DFT results

We ran DFT-r2SCAN on BeCuSn2As4 (I-42m) and found that its mean density of states in a window of roughly ±0.2 eV centred on EF is 0.480 states/eV per atom.

When NbMoGe4 (C2/m) is calculated with rev-vdW-DF2, the mean density of states in a window of roughly ±0.2 eV centred on EF is 0.316 states/eV per atom.

When SrScZn2Ga2 (P-3m1, trigonal) (on the lattice of SrYZn2Ga2) is calculated with DFT-PBEsol, the c-axis resistivity–mean free path product is 27.85 10⁻¹⁶ Ω m².

We ran HISS on Ag4Sn2S2TeSe3 (P1, triclinic) and found that its electron effective mass is 0.15 m₀.

We ran SevenNet-l3i5 (machine-learned potential) on Zr2VRe (R-3m, rhombohedral) and found that its Debye temperature ΘD from the average sound velocity is 129.2 K.

We ran vdW-DF2 on SrPdAuSi2 (I-4m2, tetragonal) (+1.2% uniaxial strain along [110]) and found that its mean atomic volume is 21.3 Å³/atom.

When TiPd2Cu (I4/mmm) is calculated with PET-OMat-S (machine-learned potential), the wavenumber of the lowest-lying optical phonon at the Brillouin zone centre (negative if imaginary) is 121.5 1/cm.

We ran DFT-PBEsol on LuCN2F (Cmcm, orthorhombic) and found that its mean atomic volume is 11.1 Å³/atom.

We ran DFT-r2SCAN on infinite-layer CaCuO2 (+2% uniaxial strain along [100], other dimensions held) (remark: without LO-TO splitting) and found that its highest-frequency Γ mode without LO–TO splitting is 593 1/cm. When CaCuO2 (infinite-layer, P4/mmm) is measured, the highest zone-centre phonon is 573 cm⁻¹ (film, 300 K, infrared reflectivity).

We ran DFT (LDA) on dititanium nitride (Ti2N) (P-31m, trigonal) and found that its mean density of states in a window of roughly ±0.2 eV centred on EF is 0.820 states/eV per atom.

We ran DFT-r2SCAN on CrPd4Au (Pmmm, orthorhombic) and found that its lattice parameter a is 2.840 Å, its b is 3.827 Å, its c-axis lattice parameter is 8.431 Å, its density ρ is 12.22 g/cc, its average distance from each atom to its closest neighbor is 2.729 Å and its average distance from Cr to its 12 nearest neighbors is 2.752 Å.

We ran DFT-HSE06 on Nb2CrMo3 (R-3m, rhombohedral) and found that its calculated energy gap is 0.00 eV.

We ran MACE-MPA-0 (machine-learned potential) on LiBaAlSb2 (I-4m2, tetragonal) and found that its elastic stiffness c44 is 14.99 GPa, its polycrystalline Poisson's ratio ν (Hill average) is 0.297, its polycrystalline P-wave velocity is 3.326 km s⁻¹, its transverse elastic wave velocity in the polycrystal is 1.786 km s⁻¹ and its Debye temperature ΘD from the average sound velocity is 194.5 K.

When Mn2SnSe4 (P2/m) is calculated with DFT-PBEsol (remark: doubtful: it relaxed to a cell whose proportions differ from the given one's by over 8%), the ΔHf is -0.32 eV/atom.

We ran DFT-HSE06 on Zn6S3Se2Te (P3m1) and found that its lattice parameter a is 3.984 Å, its c-axis lattice parameter is 19.61 Å, its density ρ is 4.769 g/cc, its average distance from each atom to its closest neighbor is 2.405 Å, its minimum first-shell coordination distance d_min of Zn is 2.354 Å and its maximum first-shell bond length around zinc is 2.657 Å.

We ran DFT-PBEsol on In5N3P2 (R-3m, rhombohedral) and found that its mean atomic volume is 15.5 Å³/atom.